Computed values

## Cu2LiSbS4 (I-4, no. 82)
HSE06+D3 results
calculated E_g: 1.53 eV

## Bi2Sr9Te6 (P-31m, no. 162)
hybrid DFT (HSE06) results
calculated E_g: 0.87 eV

## Sn2SrAs2 (R-3m, no. 166)
hybrid DFT (HSE06) results
calculated E_g: 0.00 eV

## K3GaAs2 (Ibam)
HSE06+D3 results
calculated E_g: 1.49 eV

## Ba2BiNbO6 (R-3)
hybrid DFT (HSE06) results
calculated E_g: 3.17 eV
experimental value: Ba2BiNbO6 (double perovskite, R-3): band gap 2.8 eV (film, 300 K, UV-vis-NIR absorption)

## Na3SbO4 (sodium orthoantimonate) (P2/c, no. 13)
DD-r2SCANH with spin-orbit coupling results
calculated E_g: 6.01 eV

## CdSrAs2 (Pnma, no. 62)
r2SCAN+rVV10 results
calculated E_g: 0.00 eV

## KGaBr4 (potassium tetrabromogallate) (R3c, no. 161)
hybrid DFT (HSE06) results
calculated E_g: 4.91 eV

## Pd2W4C3 (P63/mmc, no. 194)
DFT (r2SCAN) results
calculated E_g: 0.00 eV

## CdTa27WSi8N40 (R3m)
DFT (r2SCAN) results
calculated E_g: 0.00 eV

## ReNaN2 (P21/m, no. 11)
hybrid DFT (HSE06) results
calculated E_g: 0.00 eV

## Bi4Si3O12 (bismuth orthosilicate) (I-43d, no. 220)
G0W0 with spin-orbit coupling results
calculated E_g: 5.55 eV
experimental value: optical gap 4.35 eV (single crystal, transmission cut-off wavelength)

## La3SbTe3 (R3c, no. 161)
DFT (PBEsol) results
calculated E_g: 0.47 eV

## Ba3Nb2O9 (Cm, no. 8)
DFT (r2SCAN) results
calculated E_g: 4.23 eV

## Cu2SiS3 (Cmc21, no. 36)
hybrid DFT (HSE06) results
calculated E_g: 2.40 eV
experimental value: Cu2SiS3 (phase not stated): band gap 2.56 eV

## Al2TeO6 (P-31m, no. 162)
hybrid DFT (HSE06) results
calculated E_g: 3.60 eV